According to r2SCAN+D3, rutile GeO2 in P42/mnm has a formation energy of -1.87 eV atom⁻¹. Experiment gives it a formation enthalpy of -580.1 kJ/mol (298.15 K).

At the DFT-PBEsol level, KH in Fm-3m shows a formation energy of -0.22 eV atom⁻¹. Experimentally, it has a formation enthalpy of -57.82 kJ/mol (B1, 298 K).